According to DFT (PBEsol), Mn2CoAu (space group P4/mmm) (remark: not the ground state) has a computed E_gap of 0.00 eV.

At the GW (G0W0 from PBE) level, rock-salt NaF shows a computed E_gap of 10.88 eV. Experiment gives NaF (Fm-3m) a band gap of 11.5 eV.

According to DFT (PBE), BaCd2CTe (space group P3m1) has an elastic stiffness c44 of 26.67 GPa, a Poisson's ratio from the Hill-averaged bulk and shear moduli of 0.291, a longitudinal wave speed c_L in a polycrystal of 3.432 km/s, an isotropic aggregate V_S of 1.863 km/s and an elastic-constant Debye temperature T_D of 207.5 K.

According to HSE06@PBE, rutile-type ZrO2 (space group P4_2/mnm) has a computed smallest valence-to-conduction band gap at the same k-point of 5.537 eV. Measurements on ZrO2 (monoclinic, P21/c) find a smallest direct gap of 5.3 eV (electron energy loss spectroscopy).

At the hybrid DFT (HSE06) level, Li4TaCo3O8 (space group R-3m) shows a net spin moment of 0.62 μB per atom.

According to DFT (r2SCAN), tetragonal perovskite BaTiO3 (-0.8% uniaxial strain along [001]) has a computed smallest valence-to-conduction band gap at the same k-point of 2.836 eV. In experiments on unstrained BaTiO3 (P4mm), the smallest direct gap is 3.05 eV (298 K, optical absorption).

At the DFT (PBEsol) level, CuPt-ordered In0.5Ga0.5Sb (space group R3m) (+2% biaxial strain in the (11-20) plane) shows a V/N of 32.4 Å^3/atom.

According to DFT (r2SCAN), YAlS3 (space group Pm-3m) (at 2.5 GPa) has a V/N of 19.0 Å^3/atom.